Calculated properties

* CaMgSbH in P4/nmm: TPSSh volume 21.0 Å³ per atom
* intermetallic Ni2AuSn2 in P3m1, P = 3 GPa: HSE06 hybrid DFT volume 16.4 Å³ per atom
* hafnium niobium oxide (HfNbO4) in I-4m2, P = 4 GPa: vdW-DF3-opt2 volume 13.2 Å³ per atom
* potassium sodium antimonide (KNa2Sb) in Fm-3m: HSE06 hybrid DFT volume 28.8 Å³ per atom
* tetragonal SrCuO2: DFT-LDA volume 12.4 Å³ per atom
* intermetallic HfAu5Al4 in P4/mmm: HISS volume 16.7 Å³ per atom
* Hf6CNO in P312: MS-B86bl volume 15.4 Å³ per atom
* intermetallic IrAg7 in Fm-3m, +1.5% (001) biaxial strain: CHGNet 0.3.0 (machine-learned potential) volume 17.5 Å³ per atom
* intermetallic Ru2Al3 in I4/mmm, -1.5% (110) biaxial strain: DFT (PBEsol) volume 13.2 Å³ per atom
* BaAl2O4 in C2: SevenNet-0 (machine-learned potential) volume 15.4 Å³ per atom; vs measured: BaAl2O4 (P6322): volume 14.88 Å³/atom (diffraction)
* MgCu2SiS4 in Pmn2_1, +1% (001) biaxial strain: TM (remark: doubtful: the cell may not be fully relaxed) volume 18.5 Å³ per atom; vs measured: unstrained MgCu2SiS4 (Pmn21): volume 18.83 Å³/atom (293 K, diffraction)
* Pb2SSe2Te in P3m1: rVV10 volume 32.5 Å³ per atom